compound  space group  system  method  remark  result  expt.
TiSn2S6  P-3m1  -  PBE+D3(BJ)  -  lattice constant a 3.579 Å; c-axis length 17.16 Å; density 4.167 g/cm3; mean nearest-neighbour (NN) spacing 2.526 Å; minimum first-shell coordination distance d_min of Ti 2.461 Å; maximum distance from Ti to its first-shell neighbors 2.461 Å  -
RuCo₃Si₈  R3̄m, #166  -  DFT (r2SCAN)  -  lattice constant a 3.755 Å; c-axis length 38.53 Å; density 5.321 g/cm3; mean nearest-neighbour (NN) spacing 2.290 Å; minimum first-shell coordination distance d_min of Si 2.234 Å; maximum distance from Si to its first-shell neighbors 2.690 Å  -
In₄V₂O₇  P3̄m1, #164  -  PBE+U  -  E_f -1.78 eV atom⁻¹  -
CsPbCl₂Br perovskite  P4/mmm, #123  under biaxial strain of +2.4% in the (100) plane, other dimensions fixed  PBE0  -  calculated Eg^dir 3.547 eV  unstrained CsPbCl2Br (alloy, Pnma): band gap = 2.88 eV
Pb₇SSe₃Te₃  Cm, #8  [100]–[010] shear strain: +1.5%  DFT-PBEsol  doubtful: the cell's symmetry or starting geometry may have kept it from a lower structure  calculated energy band gap 0.19 eV  -
InAl₃O₆  R3, #146  under biaxial strain of +3% in the (112̄0) plane, other dimensions fixed  DFT-PBEsol  -  mean nearest-neighbour (NN) spacing 1.924 Å; minimum first-shell coordination distance d_min of O 1.885 Å; maximum distance from O to its first-shell neighbors 2.112 Å  -
TiVMoN₃  P3m1, #156  P = 6 GPa  DFT (LDA)  -  D(E) averaged from about 0.2 eV below to about 0.2 eV above EF 0.492 states/eV per atom  -
WTiO₄  I4̄m2, #119  -1% isotropic strain within the (001) plane  PET-MAD-S 1.6 (machine-learned potential)  -  strain energy Es 4.485 meV per atom; mean biaxial stress (tension positive) -6.646 GPa  -